| formula | symmetry | case | theory | remark | average volume per atom [Å^3/atom] | measured |
|---|---|---|---|---|---|---|
| CsCl3 | R-3m | - | LDA | - | 28.1 | - |
| ScAlO3 | Pm-3m | - | PBEsol | - | 9.4 | ScAlO3 (Pnma): volume = 9.30 Å³/atom (diffraction) |
| T′-La2CuO4 | I4/mmm | +2% biaxial strain in the (110) plane | PET-MAD-S 1.6 (machine-learned potential) | - | 14.6 | unstrained La2CuO4 (Cmce): volume = 13.63 Å³/atom (diffraction) |
| In2P2S2Te5Se | P1 | - | r²SCAN | - | 32.8 | - |
| alpha-V2O5 | Pmmn | +3% biaxial strain in the (100) plane | PET-OMAD-S (machine-learned potential) | - | 13.4 | unstrained V2O5 (Pmmn): volume = 12.80 Å³/atom (292 K, diffraction) |
| ScPd2Zn3 | P4mm | - | r²SCAN | - | 15.4 | - |
| Ba2MnTeO6 | Fm-3m | +0.75% biaxial strain in the (001) plane | PBE0 | not the ground state | 14.0 | unstrained Ba2MnTeO6 (Fm-3m): volume = 13.82 Å³/atom (2 K, diffraction) |
| InGa2NAs2 | Imm2 | - | r2SCAN+SOC | - | 20.0 | - |
| InGaZnO4 | Imma | - | PBEsol | - | 11.5 | - |
| TiAlC2 | P-6m2 | - | r²SCAN | - | 11.7 | - |
| Fr2LuAgI5Br | I4mm | - | r2SCAN+SOC | - | 42.2 | - |
| In2GaN2As | P3m1 | - | r²SCAN | - | 17.8 | - |
| BaZrS3 | Cmmm | - | PET-OMat-S (machine-learned potential) | - | 25.9 | - |
| Y2ScZrP4 | P2/m | - | PET-OMAD-S (machine-learned potential) | - | 19.8 | - |
| V6Pd2CuAu | Amm2 | -3% uniaxial strain along [001] | rev-vdW-DF2 | - | 13.9 | - |
| In3GaP2Sb2 | Cm | - | LDA | - | 27.6 | - |
| TiSiC2 | R3m | +2% biaxial strain in the (0001) plane | r²SCAN | - | 12.0 | - |
| ScGaAl2N4 | P4mm | at 4 GPa | r²SCAN | - | 9.3 | - |
| LaNiGe | I41md | - | r²SCAN | - | 21.1 | - |
| Sn7Ge3PbSi | P3m1 | at 3 GPa | r²SCAN | - | 29.5 | - |
| BaCl4 | P-1 | - | r2SCAN+D3(BJ)-ATM | - | 28.5 | - |
| La2SiO5 | I41/amd | - | r²SCAN | - | 17.1 | - |
| TiSe | P4/mmm | - | LDA | - | 15.6 | TiSe (P63/mmc): volume = 17.06 Å³/atom (diffraction) |
| CaAl2Ga2O7 | P-1 | - | SevenNet-0 (machine-learned potential) | - | 13.4 | - |